Simulation summary

RuCs4O4 in I4/m, No. 87, (100) face, 12.8 Å slab by DFT (PBEsol) (remark: not the ground state) => valence band maximum below the vacuum level 1.43 eV
VNbRb2O2I8 in P-1, No. 2 by rev-vdW-DF2 => formation energy from the elements -1.39 eV per atom
Nb2Sr2O7 in C2/m, No. 12, Vac_Nb^{×} center, 33-atom host supercell, chemical potentials taken from the elemental phases by DFT (r2SCAN) => formation energy E_f 14.10 eV
AlPd6 in R-3, No. 148 by WC => DOS near EF (about ±0.4 eV) 1.047 states/eV per atom
TiMnF6 in Fm-3m, No. 225, (001) face, 15.8 Å slab by r²SCAN+rVV10 => theoretical band-gap energy 1.67 eV
Pb2SnPd9 in P-3m1, No. 164 by DFT (r2SCAN) => average volume per atom 16.7 Å3/atom
Sc3La2 in R-3m, No. 166 by DFT (PBEsol) => DOS near EF (about ±0.4 eV) 1.363 states/eV per atom
MoW2S5Te in P3m1, No. 156, As_S center (site 2 of 5), substituted fraction x = 1/20 by BEEF-vdW => substitution energy 1.84 eV
Mn9SiGe2 in P-3m1, No. 164 by DFT (LDA) (remark: doubtful: it includes the strain energy of another functional's geometry) => formation energy from the elements 0.19 eV per atom
AlZn4Sr2Ge3 in P-4m2, No. 115, B_i^{×} center, 30-atom supercell by BEEF-vdW => DOS near EF (about ±0.4 eV) 0.238 states/eV per atom
Na2ThAg2Se4 in C2/m, Pb substituting for Na, 1 in 8 by hybrid DFT (HSE06) => theoretical largest spacing between adjacent energy levels near the Fermi level 1.784 eV, theoretical energy of the lowest unoccupied state relative to the highest occupied state 0.000 eV
Sn3Rh2RuMg3 in P-62m, No. 189, (10-10) face, 13.0 Å slab by DFT (r2SCAN) => E_vac − EF 4.26 eV
Al4Co5Ta in P4/mmm, No. 123, (101) face, 8.2 Å slab by PBEsol+SOC => total magnetic moment per atom 0.21 μ_B/atom
Pd3Co in R-3m, No. 166 by GAM => DOS near EF (about ±0.2 eV) 1.151 states/eV per atom, avg. Fermi velocity vF 3.080 10⁵ m/s, spin polarisation in the vicinity of the Fermi level -72.32 %, highest spin magnetic moment among all atomic sites 2.192 Bohr magnetons [experiment: Pd3Co (alloy, Fm-3m): ordered moment = 2 μB (for Co, neutron diffuse scattering)]
InZnZr4C2 in P-6m2, No. 187, Cd_Zn center, substituted fraction x = 1/4 by HISS => DOS near EF (about ±0.4 eV) 0.367 states/eV per atom
InAg2Se2S in Cc, No. 9, Sn_In center, substituted fraction x = 1/6 by hybrid DFT (HSE06) => DOS near EF (about ±0.4 eV) 0.420 states/eV per atom